G0W0 from r2SCAN, before the exciton predicts that BiCaO2I in I4mm has a calculated G0W0 band gap without excitonic effects of 3.67 eV.
r²SCAN predicts that ThFe2Be2 in Fmmm has a maximum magnetic moment on an individual atom of 2.27 μB, a saturation magnetization of 0.63 T, a magnitude of the spin polarization at the Fermi level of 5 % and a magnetic energy difference ΔE = E_other − EFM (lowest-energy other order) of 14.4 meV per magnetic atom.
HSE gives Cs2Hg(SeO3)2 in R-3m a calculated electronic band gap of 3.6 eV.
PBEsol+DMFT at 600 K predicts that Mn2Fe2O5F3 in Amm2 (double counting: following, kelvin: 600) has a share of the density of states projected onto magnetic ions at the poorer edge of that gap of 30 %.
r2SCAN+rVV10 predicts that intermetallic CaPdBi in Pnma has a formation energy from the elements of -0.8 eV atom⁻¹.
r²SCAN gives strontium tantalum tungsten oxide (Sr2TaWO6) in I4/m a maximum magnetic moment on an individual atom of 1.02 μB, a saturation magnetization of 0.00 T and a magnetic energy difference ΔE = E_other − EFM (lowest-energy other order) of -210 meV per magnetic atom.
the learned potential PET-MAD, at its own relaxed structure and not DFT's gives thallium lead copper oxide (TlPbCuO2) in C2/m a MLIP-relaxed volume of 22.14 Å3/atom, a ML-potential energy of formation for structures optimised with the same potential of -0.752 eV atom⁻¹ and a machine-learned force field energy above the hull of competing phases at MLFF-optimised geometries of 103 meV atom⁻¹.
r²SCAN gives VBeSi in P63/mmc a magnetization M of 0.0 μB per atom.
r²SCAN gives intermetallic Lu6Ni9Zn14 in Fm-3m a formation energy from the elements of -0.4 eV atom⁻¹.
optB86b-vdW predicts that cesium palladium bromide (Cs2PdBr6) in I4/mmm has a magnetization M of 0.0 μB per atom.
Experimentally, CuCl2 (C2/m) has an ordered moment of 0.5 μB (for Cu, at 2 K, by neutron diffraction, on a powder). r2SCAN+rVV10 predicts that copper chloride (CuCl2) in Pnnm has a maximum magnetic moment on an individual atom of 0.58 μB, a saturation magnetization of 0.18 T and a magnetic energy difference ΔE = E_other − EFM (lowest-energy other order) of 0.0 meV per magnetic atom.
Experimentally, Fe3Si (D0_3, Fm-3m) has a saturation moment per atom of 1.15 μB (polycrystal, 300 K, MPMS magnetometry). GGA-PBE gives iron silicide (Fe3Si) in Pm-3m a magnetization M of 1.6 μB per atom.
r²SCAN predicts that vanadium cobalt boride (VCoB8) in Fdd2 has a cell volume per atom of 7 Å3/atom.
r²SCAN predicts that strontium calcium germanide (SrCaGe) in Pnma has a formation energy from the elements of -0.7 eV atom⁻¹.
r²SCAN predicts that strontium lanthanum copper oxide (SrLaCuO4) in I4mm (non-spin-polarized) has a cell volume per atom of 13 Å3/atom.
HSE predicts that magnesium chromium oxide (MgCr3O4) in P-43n has a maximum magnetic moment on an individual atom of 2.90 μB, a saturation magnetization of 0.00 T and a magnetic energy difference ΔE = E_other − EFM (lowest-energy other order) of -351 meV per magnetic atom.
r2SCAN+rVV10 predicts that thallium cadmium telluride (Tl2CdTe2) in Ibam has a formation energy from the elements of -0.4 eV atom⁻¹.
As measured, GaAs (phase not stated) has a band gap of 1.42 eV (approximate, undoped). GW (G0W0 from r2SCAN) gives wurtzite GaAs a calculated electronic band gap of 1.5 eV.
r2SCAN+U predicts that MnB2O4 in C2 has a cell volume per atom of 10 Å3/atom.
r2SCAN+rVV10 gives Ta2NbS6 in P63/mcm a density ρ of 6.10 g cm⁻³, a ΔE vs. competing phases of -2 meV atom⁻¹, an energy of cohesion of 5.87 eV atom⁻¹ and a DOS at EF of 0.26 per eV per atom.
r2SCAN+rVV10 predicts that sodium ruthenium iridium oxide (Na2RuIrO6) in P2_1/c has a cell volume per atom of 10 Å3/atom.
G0W0 from r2SCAN predicts that LiCaH3 in Pnma has a minimum direct G0W0 band gap (r2SCAN starting point) of 5.10 eV and an Eg,dir − Eg (G0W0 on r2SCAN) of 0.00 eV.
r2SCANh gives AlCd2PN4 in I-4 a formation energy from the elements of -0.6 eV atom⁻¹.
In the lab, AlKSiO4 (kaliophilite) shows a formation enthalpy of -2124.7 kJ/mol (298.15 K). GGA-PBE predicts that AlKSiO4 in P31c has a formation energy from the elements of -2.8 eV atom⁻¹.